DFT results

crystal & space group & system & theory & remark & me* [m_0] & observed \\
\hline
WMo3S8 & Pmm2 & +2% biaxial strain in the (010) plane, other dimensions held & PBE+D3(BJ) & - & 0.63 & - \\
barium metagermanate & Amm2, no. 38 & - & TASK & - & 0.29 & - \\
Na3Ag3O2I2 & P-4m2, no. 115 & ε_biax = +1% in the (001) plane & PBEsol & - & 0.23 & - \\
KLaZr2O6 & Pmma & +1.5% biaxial strain in the (001) plane & TPSS & - & 0.69 & - \\
RbLaHf2S6 & P4/mmm, no. 123 & - & AM05 & - & 0.24 & - \\
YGaAlN3 & P21, no. 4 & +1.6% axial strain in the [010] direction & PBE & - & 0.78 & - \\
LaScHf2O7 & C2 & - & PBEsol & - & 0.51 & - \\
AlB3N4 & Imm2, no. 44 & - & GFN1-xTB (tight binding) & doubtful: it relaxed to a cell whose proportions differ from the given one's by over 8% & 1.22 & - \\
Pb7SeTe6 & C2/m, no. 12 & - & r2SCAN & doubtful & 0.18 & - \\
Sc2O2Se & I4/mmm & at 10 GPa & PBE & - & 3.50 & - \\
otavite (cadmium(II) carbonate) & - & (10-10)-plane biaxial strain: +1.5%, cell clamped out of plane & PBE & - & 0.55 & - \\
La2ScAlO6 & C2/m, no. 12 & (100)-plane biaxial strain: +3%, cell clamped out of plane & r2SCAN & - & 0.98 & - \\
Li2CuW2O8 & P-1, no. 2 & -1.5% axial strain in the [100] direction & revPBE & - & 1.13 & - \\
ordered CdS0.6Se0.4 & I-4m2, no. 119 & - & r2SCAN & - & 0.12 & - \\
LaY2AlO6 & P3m1, no. 156 & - & PBE & - & 0.58 & - \\
ScInAlN3 & Imm2, no. 44 & - & r2SCAN & - & 0.56 & - \\
CeOSe & F-43m, no. 216 & - & r2SCAN+D3(BJ) & doubtful & 3.70 & - \\
B1 lithium bromide & - & at p = 1 GPa & PBE+D3(BJ) & - & 0.35 & - \\
SnSSe & Cm, no. 8 & ε_biax = +2% in the (001) plane & r2SCAN+D3(BJ) & - & 0.40 & - \\
lanthanum yttriate & P3m1, no. 156 & - & PBEsol & - & 1.88 & - \\
HfSnS4 & P-3m1, no. 164 & +0.8% axial strain in the [11-20] direction & r2SCAN+D3(BJ) & doubtful & 0.47 & - \\
tetragonal strontium titanium oxide & I4/mcm, no. 140 & uniaxial strain ∥ [001]: +3%, transverse dimensions constant & PBEsol & - & 0.64 & unstrained SrTiO3 (I4/mcm): electron mass 1.5 m_e (single crystal, quantum oscillations) \\
ordered W0.5Mo0.5S2 & P-6m2, no. 187 & +2% axial strain in the [11-20] direction & optB88-vdW & - & 0.71 & - \\
InScAl2O6 & P21/c, no. 14 & - & PBE & - & 0.36 & - \\
NaFeSn2O6 & C2/c, no. 15 & - & PBEsol & not the ground state & 1.87 & - \\
GaSc3O6 & R3, no. 146 & ε_biax = -2% in the (0001) plane & r2SCAN+rVV10 & - & 1.74 & - \\
cubic BaZrO3 & Pm-3m & +1.2% uniaxial strain along [111] & LDA & - & 0.47 & - \\
PbSnO2 & Cmc21, no. 36 & at p = 1.5 GPa & rVV10 & doubtful: the k-points may have missed a band edge, or a crossing of bands & 0.27 & - \\
CaSrHf2O6 & P4/mmm, no. 123 & - & PBEsol & - & 0.47 & - \\
α-Si3N4 & P31c & +1.6% biaxial strain in the (10-10) plane & RPBE & - & 0.75 & Si3N4 (amorphous): electron mass 0.5 m_e (film, approximate value) \\
wurtzite zinc(II) selenide & - & - & r2SCAN & - & 0.13 & ZnSe (F-43m): electron mass 0.16 m_e (zone-centre band edge, estimated for 0 K) \\
ordered In0.5Ga0.5N & Cm, no. 8 & +1.5% axial strain in the [100] direction & PBE & doubtful: the gap is so narrow that the bands may be inverted & 0.05 & - \\